Simulation summary

* ordered Zr₀.₅Ti₀.₅O₂ in Pmn2₁, under biaxial strain of -0.8% in the (010) plane: PBEsol V/N 18.6 Å3/atom
* ScInAl2O6 in R3, -2% biaxial strain in the (0001) plane: PBEsol strain energy E_s 12.57 meV per atom, average of the two in-plane principal stresses (tension taken as positive) -9.995 GPa
* SnGe₄SeTe₄ in Cm, under biaxial strain of -1% in the (100) plane: SCAN conduction-band effective mass 0.26 m_0
* ordered SnS₀.₆Se₁.₄ in Cm, +4.5% shear deformation between [010] and [100]: PBEsol+D3(BJ) calculated E_g 0.37 eV
* ordered Sn₀.₅Si₀.₅O₂ in P2₁, uniaxial [100] strain of +3.6%: AM05 calculated lowest direct bandgap 2.617 eV
* Sc₂SnSiO₇ in Cm: rigid-ion Morse (force field) (remark: doubtful: it relaxed to a cell whose proportions differ from the given one's by over 8%; without LO-TO splitting) highest phonon wavenumber at q = 0 (without LO–TO splitting) 953 cm^-1
* MgZn₄S₃Se₂ in R3m, under biaxial strain of -0.8% in the (0001) plane: vdW-DF-cx V/N 21.8 Å3/atom
* Mg₂ZnO₃ in P6₃mc: HSE06 (remark: doubtful: it includes the strain energy of another functional's geometry) total energy with respect to the P3m1 configuration with 17% unlike-atom pairs -2.216 meV per atom
* MgCdZn₃S₅ in R3m: PBEsol (remark: doubtful: it includes the strain energy of another functional's geometry) ΔE_f -0.86 eV atom⁻¹
* NiCu₂Al in Cmmm: EAM (force field) (remark: doubtful: it relaxed to a cell whose proportions differ from the given one's by over 8%; without LO-TO splitting) highest phonon wavenumber at q = 0 (without LO–TO splitting) 324 cm^-1
* rhombohedral GeTe, under biaxial strain of -2.4% in the (10-10) plane: PBE wavenumber of the lowest-lying optical phonon at the Brillouin zone centre (negative if imaginary) 74.13 cm^-1
* AlBNAs in P-6m2, 3 GPa: PBE+D3(BJ) (remark: without LO-TO splitting) highest phonon wavenumber at q = 0 (without LO–TO splitting) 976 cm^-1
* V in Im-3m: MACE-MPA-0 (machine-learned potential) K_0 185 GPa [lab value: bulk modulus = 162 GPa]
* SrTiO₂ in R3m: r2SCAN D(E) averaged from about 0.2 eV below to about 0.2 eV above E_F 0.780 states/eV per atom, mean carrier speed at the Fermi energy 1.959 10⁵ m/s, maximum local spin moment 0.001 Bohr magnetons
* KLaZr₂O₆ in Fm-3m: LDA+U K_0 182 GPa
* In₄GaP₄As in Cm, (001) in-plane biaxial strain of +2%, no out-of-plane cell relaxation: PBEsol calculated lowest direct bandgap 0.224 eV
* Pd₃Y₂AlI₂ in I-4m2: PBE (remark: doubtful: it includes the strain energy of another functional's geometry) ΔE_f -0.89 eV atom⁻¹
* MnCoTe₂ in Pmma: PBEsol first-shell Te bond distance (max.) 2.694 angstrom
* ordered AlP₀.₅As₀.₅ in R3m: PBEsol total (electronic + ionic) dielectric constant 11.0
* Sr₃Bi₂O₈ in R-3m: PBEsol ρ_calc 6.198 g cm⁻³, average distance from each atom to its closest neighbor 2.085 angstrom, lattice parameter a 6.082 angstrom, unit-cell parameter c 20.29 angstrom, average distance from the Bi site to its 4 nearest neighbors 1.992 angstrom
* InAlSb2 in P3m1: PBEsol modulus of rigidity (Hill average) 24.58 GPa, VRH-averaged elastic modulus E 63.03 GPa, elastic modulus C11 85.57 GPa, elastic modulus C12 31.99 GPa, elastic modulus C13 26.85 GPa
* NbRh in P4/mmm: rSCAN V/N 15.6 Å3/atom [lab value: volume = 15.38 Å³/atom (diffraction)]
* YGa₂N₃ in P3m1: PET-OMat-S (machine-learned potential) (remark: doubtful: the cell is unstable against strain in DFT) K_0 128 GPa
* BiNiO₂S in P4mm: r²SCAN+rVV10 (remark: doubtful: it includes the strain energy of another functional's geometry) ΔE_f -0.88 eV atom⁻¹
* Tl in P63/mmc, -0.5% biaxial strain in the (0001) plane: r2SCAN D(E) averaged from about 0.2 eV below to about 0.2 eV above E_F 0.411 states/eV per atom, mean carrier speed at the Fermi energy 11.45 10⁵ m/s, strain energy E_s 0.316 meV per atom, average of the two in-plane principal stresses (tension taken as positive) -0.257 GPa
* ordered AlAs₀.₂₅Sb₀.₇₅ in R3m, under biaxial strain of +2% in the (0001) plane: PBE0 calculated E_g 1.51 eV
* Cs₃TaO₈ in I-42m, under biaxial strain of +3% in the (110) plane: HSE06@PBE calculated E_g 5.27 eV
* ordered Sn₁.₅Ge₁.₅N₄ in R3: HSE06@PBE calculated lowest direct bandgap 1.843 eV
* SnC3O8 in C2/m: LDA ΔE_f -0.15 eV atom⁻¹
* Rb₅AuSe₃ in P-62m: revPBE+D3(BJ) (remark: doubtful) hole effective mass (harmonic mean over directions) 2.726 m_0
* Co₂Ni₃Si₁₀ in Immm: r2SCAN D(E) averaged from about 0.4 eV below to about 0.4 eV above E_F 0.150 states/eV per atom
* demicheleite-(Cl) (BiSCl) in Pnma, +1% uniaxial strain along [010]: PBE+D3(BJ) lattice parameter a 7.767 angstrom, b-axis lattice constant 4.028 angstrom, unit-cell parameter c 9.683 angstrom, ρ_calc 6.064 g cm⁻³, average distance from each atom to its closest neighbor 2.727 angstrom, shortest bond length from S to its first coordination sphere 2.631 angstrom [lab value: BiSCl (Pnma): a = 7.751, b = 3.995, c = 9.992 Å (diffraction, on the paper's own axes); unstrained BiSCl (Pnma): density = 6.04 g/cm³ (298 K, X-ray)]